With DFT-PBEsol, we obtain for Fe2CoNi3B6 (space group Amm2) (-2.25% biaxial strain in the (010) plane) a cell length a of 2.930 Å, a b of 8.791 Å, a c-axis lattice parameter of 7.099 Å, a density ρ of 7.476 g/cm3, an avg. NN distance r_NN of 1.905 Å and a shortest Co–neighbor distance in the first coordination shell of 2.034 Å.
Calculations on YTiGe (space group P4/nmm) (+1.2% biaxial strain in the (001) plane) with DFT-PBEsol yield a cell length a of 4.059 Å, a c-axis lattice parameter of 7.525 Å, a density ρ of 5.608 g/cm3, an avg. NN distance r_NN of 2.811 Å, a shortest Ge–neighbor distance in the first coordination shell of 2.732 Å and a maximum distance from Ge to its first-shell neighbors of 3.114 Å. Measurements on unstrained YTiGe (P4/nmm) find a = 4.034, c = 7.6 Å (powder X-ray diffraction).
With DFT-PBE, we obtain for 18R-zinc monosulfide (+1% biaxial strain in the (0001) plane) a cell length a of 3.888 Å, a c-axis lattice parameter of 56.32 Å, a density ρ of 3.950 g/cm3, an avg. NN distance r_NN of 2.362 Å, a shortest S–neighbor distance in the first coordination shell of 2.360 Å and a maximum distance from S to its first-shell neighbors of 2.373 Å. Measurements on unstrained ZnS (21R, R3m) find a = 3.82, c = 65.52 Å. Measurements on unstrained ZnS (α, P63mc) find a density of 3.98 g/cm³ (300 K).
Calculations on α-caesium antimony chloride (space group P321) with DFT-PBEsol yield a cell length a of 7.544 Å, a c-axis lattice parameter of 9.233 Å, a density ρ of 3.508 g/cm3 and an avg. NN distance r_NN of 2.823 Å. Experimentally, it has a = 7.633, c = 9.345 Å (diffraction).
Calculations on Sm2Co15Zn2 (space group R-3m) with DFT-PBE yield a cell length a of 8.420 Å and a c-axis lattice parameter of 12.14 Å.
With DFT-PBEsol, we obtain for BiSb3Se2Te4 (space group Cm) (-0.8% biaxial strain in the (001) plane) a cell length a of 19.92 Å, a b of 4.173 Å, a c-axis lattice parameter of 7.319 Å, a density ρ of 6.820 g/cm3, an avg. NN distance r_NN of 2.951 Å and a shortest Se–neighbor distance in the first coordination shell of 2.812 Å.
With DFT-PBE, we obtain for Cs2RbNi2Au5 (space group Amm2) a cell length a of 7.090 Å, a b of 5.972 Å and a c-axis lattice parameter of 12.80 Å.
With DFT-PBE, we obtain for FeCoB2 (space group Pmc21) (+2.4% uniaxial strain along [001]) a cell length a of 2.978 Å, a b of 3.928 Å, a c-axis lattice parameter of 5.418 Å, a density ρ of 7.148 g/cm3, an avg. NN distance r_NN of 1.953 Å and a shortest Co–neighbor distance in the first coordination shell of 2.096 Å.
Calculations on Sn4Ge9Si3 (space group P3m1) (-1.5% uniaxial strain along [0001]) with DFT-PBEsol yield a cell length a of 4.143 Å, a c-axis lattice parameter of 26.72 Å, a density ρ of 5.071 g/cm3, an avg. NN distance r_NN of 2.476 Å, a shortest Si–neighbor distance in the first coordination shell of 2.387 Å and a maximum distance from Si to its first-shell neighbors of 2.553 Å.
With DFT-PBEsol, we obtain for zirconium(IV) selenide (space group P42/nmc) a cell length a of 4.595 Å, a c-axis lattice parameter of 6.618 Å, a density ρ of 5.923 g/cm3 and an avg. NN distance r_NN of 2.674 Å. When ZrSe2 (P-3m1) is measured, the density is 5.47 g/cm³.
With DFT-PBE, we obtain for strontium titanium trioxide (space group Amm2) (+3% uniaxial strain along [001]) a cell length a of 3.894 Å, a b of 5.597 Å, a c-axis lattice parameter of 5.781 Å, a density ρ of 4.837 g/cm3, an avg. NN distance r_NN of 2.041 Å and a shortest Sr–neighbor distance in the first coordination shell of 2.660 Å. Experiment gives unstrained SrTiO3 (Pm-3m) a density of 5.13 g/cm³ (specific gravity).
Calculations on Pb3ZrTi2O9 (space group Pmm2) (+1% biaxial strain in the (010) plane) with DFT (r2SCAN) yield a cell length a of 4.019 Å, a b of 11.75 Å, a c-axis lattice parameter of 4.364 Å, a density ρ of 7.678 g/cm3, an avg. NN distance r_NN of 2.023 Å and a shortest O–neighbor distance in the first coordination shell of 1.755 Å.